## wolframite-type gallium tantalate [P2/c], +2.4% biaxial strain in the (001) plane
MACE-MPA-0+D3(BJ) (machine-learned potential) results
volume: 11.1 Å³/atom

## hexagonal KIF₂ [P6₃/mmc], +3% biaxial strain in the (10-10) plane
PET-MAD-S 1.6 (machine-learned potential) results
volume: 27.0 Å³/atom

## orthorhombic GeSiO₄ [Cmmm]
rigid-ion Morse (force field) results
volume: 8.9 Å³/atom

## tetragonal ZrTiAg [P4/nmm]
r2SCAN results
volume: 19.1 Å³/atom

## CuAu-ordered InGaP2 [P-4m2]
MACE-MPA-0 (machine-learned potential) results
volume: 23.8 Å³/atom

## tetragonal AgCdHgGaTe₄ [I4̄]
PBEsol results
volume: 32.0 Å³/atom

## skutterudite iridium triantimonide, -2.4% biaxial strain in the (111) plane
r2SCAN results
volume: 24.6 Å³/atom
experimental value: unstrained IrSb3 (Im-3): volume = 24.73 Å³/atom (diffraction)

## tetragonal Ir₃InAl₂ [P4/mmm]
PBEsol results
volume: 14.5 Å³/atom